Crystal & Symmetry & System & Method & Remark & Result & measured \\
\hline
Ba$_{3}$Pd$_{2}$ & R$\bar{3}$ & (02$\bar{2}$1) surface plane & r²SCAN & - & surface energy 0.46 J/m² & - \\
Ba$_{7}$Fe$_{8}$CrAs$_{16}$O$_{44}$ & Pm & - & r2SCAN+U & the magnetic order is undecided & largest atomic moment 3.73 μB; magnetisation 0.04 T; lead of parallel spins over the best other order -171 meV per magnetic atom & - \\
Na$_{2}$Ba$_{4}$C$_{12}$H$_{7}$ & P$\bar{3}$m1 & - & r2SCAN, for its lowest face & - & surface energy 0.26 J/m²; work function 1.49 eV & - \\
K$_{3}$Cu$_{3}$Sb$_{2}$ & R$\bar{3}$m & neutral copper vacancy & r²SCAN & - & change of the net moment by a vacancy 1 μB & - \\
Na$_{2}$SrTeI$_{2}$ & Ibam & (110) surface plane, against: InP & r2SCAN+rVV10 & - & semilocal ionisation energy 4.98 eV; semilocal electron affinity 1.80 eV & - \\
Ge$_{2}$SiO$_{6}$ & C2/m & - & HSE06 & - & computed band gap 5.37 eV & - \\
NiAs-type MgTe & - & - & HSE06 & - & computed least direct gap 2.75 eV; computed band gap with spin-orbit coupling 1.24 eV; density 4.83 g/cm³; energy above competing phases 51 meV/atom & MgTe (F-43m): band gap 3.6 eV; MgTe (wurtzite, P63mc): density 3.85 g/cm³ \\
CdAl2Se2S2 & R-3m & - & HSE06+D3 & - & volume 22.4 Å³ per atom & - \\
YFe$_{11}$Si & Imm2 & - & GGA-PBEsol & - & density 7.78 g/cm³; energy above competing phases 53 meV/atom; states at Fermi level 1.04 per eV per atom & - \\
LiAlSiTe2Se2 & C2 & - & r2SCAN+rVV10 & - & density 4.06 g/cm³; energy above competing phases 51 meV/atom; cohesive energy 3.64 eV/atom & - \\
schmitterite (UTeO$_{5}$) & Pbcm & - & r2SCAN+D4 & - & volume 15.1 Å³ per atom & volume 15.30 Å³/atom (diffraction) \\
Fe5CoGe6 & P2/m & (101) surface & r²SCAN & - & surface energy 1.28 J/m² & - \\
CsY3Hf2O9 & R-3m & - & HSE06 & - & computed band gap 4.28 eV & - \\
Cu$_{9}$Mg$_{2}$GaSn$_{4}$Te$_{16}$ & P2 & - & r2SCAN+rVV10 & - & volume 28.8 Å³ per atom & - \\
Ca3CdZnAs2S2 & P2/m & neutral S vacancy & r2SCAN+rVV10 & - & change of the net moment by a vacancy 0.00 μB & - \\
Pd$_{2}$Nb$_{5}$Mo$_{2}$N$_{6}$ & R3m & - & r2SCAN+rVV10 & - & formation energy -1.02 eV per atom & - \\
BaMo3O10 & P21/c & - & HSE06 & - & volume 14.2 Å³ per atom & - \\
Nb4N5 & Immm & - & r²SCAN & - & net magnetic moment 0.00 μB per atom & - \\
KRh3O6 & P-6m2 & (0001) surface, slab: large & RPBE & relaxed again to a volume 8% larger than its try's & adsorption energy of O by RPBE 3.36 eV; adsorption energy of OOH by RPBE 4.53 eV; adsorption energy of O less that of OOH by RPBE -1.17 eV & - \\
Zn$_{2}$P$_{2}$Se$_{6}$ & R$\bar{3}$ & (0001) surface plane & r²SCAN & - & ionization potential 5.82 eV & - \\
D03 Fe$_{3}$Si & - & (110) surface plane & RPBE & - & adsorption energy of C by RPBE 1.33 eV; adsorption energy of O by RPBE -0.62 eV; adsorption energy of C less that of O by RPBE 1.95 eV & - \\
Mo$_{3}$Sb & Pm$\bar{3}$n & - & r2SCAN, with faces that a learned potential relaxed and DFT didn't & - & formation energy of a 5 nm particle, from slabs that a learned potential relaxed and DFT didn't 0.399 eV per atom & - \\
ordered RhIn$_{0.5}$Al$_{0.5}$ & P4/mmm & (103) surface plane & r2SCAN+rVV10 & - & work function 4.64 eV & - \\
Ba$_{7}$In$_{4}$HfTa$_{4}$O$_{24}$ & R3m & - & r²SCAN & - & density 7.90 g/cm³; energy above competing phases 25 meV/atom; cohesive energy 6.25 eV/atom & - \\
InAl$_{2}$Sb$_{3}$ & Cmc2$_{1}$ & - & HSE06 & - & computed band gap 1.32 eV & - \\
BaH2 & Fm-3m & - & HSEsol & - & computed least direct gap 2.82 eV; density 3.77 g/cm³; energy above competing phases 43 meV/atom & BaH2 (Pnma): density 4.2 g/cm³ (273 K) \\
Ta$_{8}$W$_{6}$Mo$_{2}$PtC$_{8}$N$_{7}$ & P$\bar{6}$m2 & - & GGA-PBEsol & - & formation energy -0.72 eV per atom & - \\
BiRuSe & P2$_{1}$/c & (010) surface plane & r²SCAN & - & ionization potential 4.54 eV & - \\
half-Heusler FeNiSb & - & - & r²SCAN & - & bulk modulus 127 GPa & - \\
Al$_{3}$BC & P6$_{3}$cm & - & r²SCAN & - & volume 12.1 Å³ per atom & - \\
Mn$_{3}$Fe$_{3}$Si$_{2}$P & P$\bar{6}$2m & - & r²SCAN & - & shear modulus 109 GPa; Young's modulus 272 GPa & - \\
HgGaF$_{5}$ & C2/c & - & r²SCAN & - & electronic permittivity by r2SCAN 2.59 & - \\